Calculations on substitutional N on the O site (next to 1 Bi) in KBa2BiO5 (space group Immm) (site fraction 1/20) with r2SCAN meta-GGA yield a total spin moment per cell of 1 μ_B and a maximum local spin moment of 0.774 μ_B.
Calculations on a (11-20)-oriented surface of TlCdSbBr6 (space group P312) (film 14.3 angstroms in thickness) with r²SCAN+rVV10 yield an E_surf of 0.20 J m-2.
With r²SCAN+rVV10, we obtain for substitutional Ni on the Fe site in FeAlGe (space group P4_2/mmc) (site fraction 1/8) a substitutional energy of -0.77 eV.
When YbNi2Ge2 (I4/mmm) is measured, a = 4.001, c = 9.733 Å (tetragonal ThCr2Si2-type). With r2SCAN meta-GGA, we obtain for YbNi2Ge2 (space group I4/mmm) an a-axis length of 4.014 angstrom and a c-axis length of 9.874 angstrom.
With AM05, we obtain for a (11-20)-oriented surface of Hf2Ta2CN3 (space group P-3m1) (film 4.6 angstroms in thickness) (remark: doubtful: it includes the strain energy of another functional's geometry) an E_surf of 3.07 J m-2.
With PET-OMat-S (machine-learned potential), we obtain for a neutral Ni-on-Si antisite (9-fold site) in MoNi2Si3 (space group Pmc21) (24-atom cell, from the pure elements) an energy of formation of 1.98 eV.
With rVV10, we obtain for ordered Sn0.25Ge1.75Te (space group Cm) a density of 5.211 g cm⁻³, an average nearest-neighbour interatomic distance of 2.604 angstrom, an a-axis length of 8.617 angstrom, a b lattice parameter of 8.341 angstrom, a c-axis length of 10.32 angstrom and a lattice parameter β (conventional cell) of 102.2 degrees.
With HSE06 hybrid DFT, we obtain for the neutral Nb vacancy in ordered NbW0.5Mo0.5 (space group P4/mmm) (32-atom simulation cell) a near-Fermi-level density of states (DOS, window half-width ≈ 0.4 eV) of 0.613 states/eV per atom.
Calculations on the neutral Pt vacancy (4-fold site) in Y2Pt3CuGe4 (space group P-4m2) (30-atom simulation cell) with DFT (PBEsol) yield a near-Fermi-level density of states (DOS, window half-width ≈ 0.4 eV) of 0.441 states/eV per atom.
Calculations on a neutral La-on-Ag antisite in SrLa2Ag2Al7 (space group C2/m) (36-atom cell) with HSE06 hybrid DFT yield a near-Fermi-level density of states (DOS, window half-width ≈ 0.4 eV) of 0.356 states/eV per atom.
With SG4, we obtain for a (010)-oriented surface of MgHgZnS3 (space group Imm2) (film 4.0 angstroms in thickness) an ionization potential (IP) of 5.79 eV.
Calculations on the (100) surface of Al3PAs2 (space group C2) (17.8 Å film) with HSE06 hybrid DFT yield an ionization potential (IP) of 5.90 eV.
Calculations on Ag4AlGa3Se8 (space group P1) with PET-OMAD-S (machine-learned potential) yield a bulk modulus B of 57 GPa.
With r²SCAN+D3(BJ), we obtain for a two-dimensional crystal of rhombohedral arsenic (4-layer-thick film) an average nearest-neighbour interatomic distance of 2.499 angstrom and a mean interlayer distance of 3.691 angstrom.
Calculations on a (110)-oriented surface of MnFe2CoPt2 (space group P4mm) (film 5.6 angstroms in thickness) with MACE-MPA-0 (machine-learned potential) yield an E_surf of 2.06 J m-2.
Calculations on a (001)-oriented surface of PtPd4Cu4 (space group I4/mmm) (film 5.6 angstroms in thickness) with HSE06 hybrid DFT yield a computed band gap of 0.00 eV.
With MACE-MPA-0 (machine-learned potential), we obtain for the (10-10) surface of Co2NiSi3 (space group P-3m1) (13.5 Å film) an E_surf of 1.03 J m-2.
Calculations on a two-dimensional crystal of CaSb2F12 with DFT-LDA yield an ionization potential (IP) of 11.02 eV.
Calculations on a (100)-oriented surface of double perovskite Sr2IrCuO6 (film 10.6 angstroms in thickness) with DFT (PBEsol) (remark: not the ground state) yield an E_vac − EF of 4.92 eV.
With r2SCAN meta-GGA, we obtain for ordered Hf0.25Ti0.75S2 (space group R-3m) (remark: doubtful: the cell and its end members may not have kept one structure) a mixing energy relative to TiS2 and HfS2 in the Fd-3m structure of 8.299 meV per atom.
With HSE06 hybrid DFT, we obtain for a (11-20)-oriented surface of BaFeTeO6 (space group P312) (film 7.6 angstroms in thickness) (remark: doubtful: the k-mesh, or the interpolation on it, may be too coarse) a computed band gap of 0.27 eV.
With PET-OMat-S+D3(BJ) (machine-learned potential), we obtain for Zn3Cd2HgTe6 (space group Cm) a Debye temperature (elastic) of 171.9 K.
Calculations on the neutral Ta vacancy (next to 8 Mo and 6 Ta) in Ta3Mo5 (space group I4mm) (32-atom simulation cell, Mo-rich chemical potentials) with MACE-MPA-0 (machine-learned potential) yield an energy of formation of 3.47 eV.
Calculations on SnSi2Ge3 (space group Pm) with rSCAN (remark: doubtful: it includes the strain energy of another functional's geometry) yield a formation energy from the elements of 0.06 eV/atom.